Calculated properties

With r2SCAN+rVV10, we obtain for hexagonal VPtNi in P6̄m2 a density of states within about 0.2 eV of the Fermi level of 0.637 states/eV per atom and a mean Fermi velocity of 4.704 10⁵ m/s.
With PBEsol, we obtain for Ba4SrAu2S7O in Cm (-1.5% biaxial strain in the (100) plane) (remark: without LO-TO splitting) a highest zone-center phonon of 463 cm⁻¹.
With GW (G₀W₀@r2SCAN), we obtain for rhombohedral In₃GaAlAs₅ in R3m a calculated smallest direct gap of 0.777 eV.
Calculations on trigonal RbScGeCl₆ in P312 (under biaxial strain of -1.5% in the (101̄0) plane) with MACE-MPA-0 (machine-learned potential) (remark: without LO-TO splitting) yield a highest zone-center phonon of 283 cm⁻¹.
Calculations on trigonal CaZrTeO₆ in P312 with optPBE-vdW yield a formation energy of -2.52 eV per atom.
With PET-OMAD-S+D3(BJ) (machine-learned potential), we obtain for trigonal KLiMgTe₂ in P3m1 a formation energy of -1.00 eV per atom.
With PET-MAD-S 1.6 (machine-learned potential), we obtain for Rb2H2S in C2/c a lowest optical phonon at the zone centre (negative if imaginary) of 28.80 cm⁻¹.
Calculations on Si2SeS3 in C2 with PBEsol yield a hole mass (harmonic mean over directions) of 1.068 m_e, a shear modulus (Hill average) of 18.24 GPa, a Young's modulus (Hill average) of 44.32 GPa, a highest zone-centre vibration of the computed cell of 533.2 cm⁻¹, an energy of mixing from SiS2 and SiSe2 in the I-42d structure of 4.944 meV/atom and a Poisson's ratio (Hill average) of 0.215.
Calculations on rhombohedral BiAlO₃ in R3̄ with rVV10 yield a volume of 14.3 Å³ per atom.
Calculations on monoclinic InAlSe₂Te in Cm with r2SCAN+rVV10 yield a volume of 26.1 Å³ per atom.
With MACE-MPA-0 (machine-learned potential), we obtain for MgY4Se7 in Cm a shear modulus (Hill average) of 29.70 GPa, a Young's modulus (Hill average) of 76.18 GPa, a Poisson's ratio (Hill average) of 0.283, a longitudinal speed of sound in a polycrystal of 4.395 km/s, a transverse speed of sound in a polycrystal of 2.419 km/s and an elastic Debye temperature of 272.9 K.
Calculations on B2 CoAl (under biaxial strain of +3% in the (111) plane) with PBEsol yield a density of states within about 0.2 eV of the Fermi level of 0.544 states/eV per atom, a mean Fermi velocity of 2.878 10⁵ m/s, an energy relative to the unstrained cell of 26.58 meV/atom and a mean in-plane stress, positive in tension of 11.90 GPa.
With HSE06, we obtain for Zr2TiCu2In3 in Amm2 a calculated band gap of 0.00 eV.
Calculations on tetragonal Ba₃Sc₂Cu₂O₅S₂ in I4/mmm with r2SCAN yield an electron effective mass of 0.46 electron masses.
Calculations on rhombohedral TlAsF₆ in R3̄ (+3% biaxial (112̄0) strain at constant perpendicular cell length) with BEEF-vdW yield a calculated smallest direct gap of 4.891 eV.
Calculations on tetragonal CuMg₂AlTe₄ in I4̄2m with MACE-MPA-0 (machine-learned potential) yield a volume of 31.3 Å³ per atom.
With r2SCAN, we obtain for YNiZnSi2 in I-4m2 a lattice constant a of 3.944 Å, a lattice constant c of 10.06 Å, a density of 5.712 g/cm³ and a mean distance to the nearest neighbour of 2.501 Å.
Calculations on tetragonal CaPdRhGe₂ in I4̄m2 with PBEsol yield a phonon-limited resistivity at 300 K of 24.7 μΩ cm.
With r2SCAN, we obtain for tetragonal AgAlSnS₄ in I4̄ (under biaxial strain of +1.6% in the (001) plane) a lowest optical phonon at the zone centre (negative if imaginary) of 57.04 cm⁻¹, a mean electronic relative permittivity of 5.602, a long-wavelength refractive index (mean over directions) of 2.367 and a birefringence (extraordinary less ordinary index) of -0.064.
With LDA, we obtain for orthorhombic Sr₄AlGa₃O₁₀ in Fmm2 an electron effective mass of 0.26 electron masses.
With r2SCAN, we obtain for tetragonal Ba₂HFI₂ in P4̄m2 (uniaxial strain ε = +1.6% along [110]) a lattice constant a of 4.749 Å, a lattice constant c of 7.806 Å, a density of 5.174 g/cm³, a mean distance to the nearest neighbour of 2.998 Å, a shortest distance from F to its first shell of neighbours of 2.713 Å and a longest distance from F to its first shell of neighbours of 2.713 Å.
Calculations on 2H-WSe₂ in P6₃/mmc with rev-vdW-DF2 yield a volume of 20.6 Å³ per atom. When WSe2 (P63/mmc) is measured, the volume is 20.15 Å³/atom (diffraction).
Calculations on orthorhombic RbO in Immm (in the CsO lattice) with HSE06@PBE yield a calculated band gap of 3.22 eV.
Calculations on LiBaAs in P4/nmm with HSE06 yield a volume of 26.2 Å³ per atom.